Simulation summary

ScCuBe4 in Cmmm / phonons alone in r2SCAN, at 300 K / electronic mean free path ℓ at room temperature calculated with r²SCAN 10.4 nm
Ni₂ZnAl intermetallic in Fm3̄m / DFT-r2SCAN / ΔEf -0.46 eV per atom
ordered SnTe₀.₂₅Se₀.₇₅ in Pm / r2SCAN+rVV10 / cell volume per atom 28.6 Å3/atom
calcium lead selenide Ca₃PbSe₄ in I4/mmm / r2SCAN+rVV10 / bulk modulus K 54 GPa
Al₅Ba₃GaO₁₆Si₂ in P1 / DFT-r2SCAN / cell volume per atom 15.2 Å3/atom
scandium thorium sulfide ScThS₃ in Cmcm / r2SCAN+rVV10 / cell volume per atom 21.3 Å3/atom
copper palladium oxide CuPd₃O₄ in Pmna, temperature: 300 / Boltzmann equation in PET-MAD, on a structure that the potential relaxed and DFT didn't / average lattice thermal conductivity at room temperature from the Boltzmann transport equation with a machine-learned potential 36.10 W/m·K / lattice thermal conductivity (LTC) along the highest-LTC direction, MLFF-based BTE, 300 K 40.05 W/m·K / smallest eigenvalue of κ_lat (ML potential, phonon BTE, T = 300 K) 30.93 W/m·K / ratio of maximum to minimum directional lattice thermal conductivity at room temperature from the Boltzmann transport equation with a machine learning interatomic potential 1.29 / κL,avg (300 K, isotopically pure, BTE, MLIP) 38.21 W/m·K / mean relative phonon linewidth at room temperature (BTE, machine-learning potential) 0.70 %
YWB4 in Pbam / DFT-r2SCAN / shear modulus 206 GPa / modulus of elasticity 475 GPa
ordered Ba₄In₀.₅Ga₀.₅Sb₃O₁₂ in I4̄m2 / r2SCAN+rVV10 / ΔEf -2.38 eV per atom
Cd₆I₃InSb₄ in R3 / r2SCAN+rVV10 / ΔEf -0.27 eV per atom
WP in P63/mmc / DFT-r2SCAN / cell volume per atom 14.4 Å3/atom [experimental value: WP (Pnma): volume 14.39 Å³/atom (diffraction)]
Sr₂Al₃ intermetallic in Fdd2, (0 1 1) surface plane / DFT-r2SCAN / surface energy 0.73 J/m2